DFT results

Task: estimate the GW (G0W0@PBE) result for ordered Cd0.5Zn0.5S0.5Se0.5 (#156).
Answer: computed minimum direct band gap 1.946 eV
In experiments on Cd0.5Zn0.5S0.5Se0.5 (wurtzite, P63mc), the band gap is 2.43 eV (film, 300 K, optical transmission).